Simulation summary

LiNGeO [R-3, no. 148] / PBEsol / me*: 0.80 m_0
Sr2GeS3 [C2/c], on the lattice of Sr2SnS3 / PBEsol (remark: doubtful) / me*: 0.63 m_0
Mg2Zn3S4Te [R3m, no. 160] / r2SCAN / me*: 0.21 m_0
orthorhombic LaTaO4, +3% uniaxial strain along [100] / r2SCAN / me*: 1.08 m_0
Mg2Zn3SeSTe3 [C222_1, no. 20] / r2SCAN / me*: 0.18 m_0
MgCuAgI4 [Ama2] / GFN1-xTB (tight binding) / me*: 0.43 m_0
WSSe [Pm, no. 6], +2.25% uniaxial strain along [001], other dimensions held / rev-vdW-DF2 (remark: doubtful) / me*: 0.52 m_0
C16H11IS [P1, no. 1] / r2SCAN+D4 / me*: 3.24 m_0
K2Sn4SeS7 [P1, no. 1], +3% biaxial strain in the (010) plane, other dimensions held / PBEsol / me*: 0.74 m_0
As4N6O [Pnnm, no. 58], on the lattice of P4N6O / r2SCAN / me*: 0.61 m_0
C2H6O2S [Cmcm, no. 63] / optB88-vdW / me*: 0.66 m_0
Mg2ZrPbO6 [R3, no. 146] / r2SCAN / me*: 0.59 m_0
PAt3 [R-3] / TASK / me*: 0.35 m_0
BaCuPS4 [I-4, no. 82] / PBEsol+D3(BJ) / me*: 1.30 m_0
V2MoO8 [Cmm2, no. 35], +1.5% uniaxial strain along [100], other dimensions held / TASK / me*: 1.02 m_0
Mg2CuAlTe4 [I-42m, no. 121] / SCAN / me*: 0.17 m_0
TiRuAl2 [F-43m, no. 216], +1.5% biaxial strain in the (111) plane / HSE06 / me*: 0.39 m_0
Bi2O2Se [I4/mmm, no. 139], +2.25% shear strain between [001] and [100] / LAK / me*: 0.20 m_0 [experiment: unstrained Bi2O2Se (I4/mmm): electron mass = 0.37 m_e (along c)]
KMg3CdP3 [Pmm2, no. 25] / HSE06 / me*: 0.39 m_0
C15H15N3O2 [P-1, no. 2], at 1 GPa / HSE06+D3(BJ) / me*: 2.95 m_0
Bi2GaS4Cl [C2/m, no. 12], at 1.5 GPa / r2SCAN / me*: 0.31 m_0
anti-Ruddlesden–Popper Ca4Bi2O, +0.5% uniaxial strain along [100] / r2SCAN / me*: 0.24 m_0
CuGa4AlTe8 [P-42m, no. 111] / LDA (remark: doubtful: the gap is so narrow that the bands may be inverted) / me*: 0.07 m_0
beta-V2O5, +2% biaxial strain in the (001) plane / r2SCAN+D3(BJ) (remark: doubtful) / me*: 1.21 m_0